First-principles data

According to r2SCAN+rVV10, the (001) face of Na₃Si₁₆W₁₀ (space group I4/mmm, #139) has an E_vac − E_F of 2.61 eV. According to r2SCAN+U, fluorite-type CoF₂ has a bulk modulus B_0 of 139 GPa. In experiments on CoF2 (P42/mnm), the bulk modulus is 104 GPa (at room temperature, by x-ray diffraction under pressure). According to r²SCAN, the (100) face of IrLa₃O₆ (space group P2₁/c, #14) has an IP of 3.15 eV. At the HSE06 level, Ir₃La₁₃O₂₄ (space group R3̄, #148) shows an enthalpy of formation of -3.01 eV/atom. At the r²SCAN level, the (110) surface of MgTiOsIr (space group F-43m) shows a surface formation energy of 2.32 J m⁻². At the r²SCAN level, Hf₁₀InLa₆S₂₀Se₆ (space group C2/m, #12) shows a modulus of rigidity (G) of 20 GPa and a Young's modulus of elasticity of 50 GPa. According to r²SCAN, Cu₂Ge₂Hf₂SSeSi₄Ta₂ (space group P4mm, #99) has a cell volume per atom of 15.7 Å^3/atom. According to r²SCAN, B₂₄KLa₃ (space group Im3̄m, #229) has a mass density of 4.11 g/cm^3, an energy relative to competing phases of -10 meV atom⁻¹, an atomization energy per atom of 6.30 eV/atom and a DOS(E_F) of 0.08 per eV per atom.